Simulation summary

[r2SCAN] CoNi5Si3 (I-4m2, no. 119): volume per atom = 12 Å³/atom
[r2SCAN] Pd2AgSb (P4/mmm, no. 123): volume per atom = 17 Å³/atom
[r2SCAN] Ta3In2 (R-3m, no. 166), external pressure of 2 GPa: volume per atom = 19 Å³/atom
[r²SCAN+D3(BJ)] VMoS3Se (P3m1, no. 156): volume per atom = 18 Å³/atom
[PET-MAD-S 1.6 (machine-learned potential)] Sc4ZrS (C2/c, no. 15), external pressure of 2 GPa: volume per atom = 23 Å³/atom
[PBEsol] TiCo5 (Cm, no. 8), biaxially strained by +1.5% in the (010) plane: volume per atom = 11 Å³/atom
[HSE06] GdAu2Pb (Fm-3m): volume per atom = 23 Å³/atom
[HISS] V6AlSn (Pm-3, no. 200): volume per atom = 14 Å³/atom
[PET-MAD-S 1.6+D3(BJ) (machine-learned potential)] carbon dioxide (P4_2/mnm, no. 136), external pressure of 2 GPa: volume per atom = 12 Å³/atom; vs experiment: CO2 (Pa-3) at ambient pressure: volume = 14.82 Å³/atom (150 K, diffraction)
[AM05] Ca2Ag2PbSn3 (Cm, no. 8), external pressure of 0.5 GPa: volume per atom = 25 Å³/atom
[PET-MAD-S 1.6+D3(BJ) (machine-learned potential)] cesium orthovanadate (Imm2, no. 44): volume per atom = 23 Å³/atom
[PET-OMat-S (machine-learned potential)] zinc-blende MgSe (F-43m), +3% biaxial strain in the (001) plane: volume per atom = 27 Å³/atom
[r2SCAN] Na2TcFCl5 (I4mm): volume per atom = 22 Å³/atom
[MS0] URuSb2 (P4/nmm, no. 129) (remark: doubtful): volume per atom = 21 Å³/atom
[LDA] IrNi5 (P-62m, no. 189), biaxially strained by -0.75% in the (0001) plane: volume per atom = 11 Å³/atom
[SevenNet-0 (machine-learned potential)] La4MnPdN4 (Cmmm, no. 65): volume per atom = 18 Å³/atom
[PET-MAD-S 1.6 (machine-learned potential)] Au4SnGeSb2 (Imma, no. 74), Imma configuration, 46% heteroatomic pairs (remark: doubtful: it relaxed to a cell whose proportions differ from the given one's by over 8%): volume per atom = 22 Å³/atom
[r²SCAN+D3(BJ)] CSe (Pnma, no. 62), external pressure of 1 GPa: volume per atom = 24 Å³/atom
[r2SCAN] Ge3Pb4C3 (R3m): volume per atom = 22 Å³/atom
[HSE06] LiBi2NbO6 (P2_1/c, no. 14): volume per atom = 13 Å³/atom
[HSE06] Cs2PdHgBr6 (I4/mmm, no. 139): volume per atom = 37 Å³/atom
[HSE06] CsCuF6 (R-3, no. 148), biaxially strained by +0.5% in the (10-10) plane: volume per atom = 18 Å³/atom
[r²SCAN+rVV10] cobalt(III) chloride (C2/m, no. 12): volume per atom = 20 Å³/atom
[optB88-vdW] antimony pentafluoride (I4/m, no. 87): volume per atom = 14 Å³/atom